formula, symmetry, case, method, result, experiment
Sn3SiO8, R-3, +1% biaxial strain in the (0001) plane, PBEsol, volume 10 A^3/atom, -
rhombohedral ordered KCl0.5Br0.5, No. 166, "+1% biaxial strain in the (0001) plane, other dimensions held", AM05, m_e* 0.42 m0, -
monoclinic WNbGeSi3, No. 8, at 8 GPa, LAK, volume 14 A^3/atom, -
trigonal ordered Mg0.5Zn0.5O, No. 156, -0.5% uniaxial strain along [1-100], GW (G₀W₀@LDA), theoretical minimum vertical band gap 3.641 eV, "Mg0.5Zn0.5O (alloy, P63mc): band gap = 4.5 eV (film)"
spinel Fe2MnO4, -, -, SCAN, density of electronic states g(E) within roughly 0.4 eV on either side of the Fermi level 0.133 states/eV per atom; spin polarisation near the Fermi level -99.34 %; maximum site-projected spin moment 4.120 Bohr magnetons, "ordered moment = 4.6 μB (spinel, for Mn, 4.2 K, tetrahedral A site, neutron diffraction)"
DyZn, Pm-3m, -, WC, net magnetic moment μ 2.3 μB/atom, -
wurtzite AlSb, No. 186, -2% biaxial strain in the (10-10) plane, PBE, energy relative to the unstrained structure 8.121 meV atom⁻¹; average in-plane stress (tensile positive) -2.169 GPa, -
thortveitite-type In2Si2O7, -, +1.2% uniaxial strain along [100], LDA, theoretical minimum vertical band gap 2.800 eV, -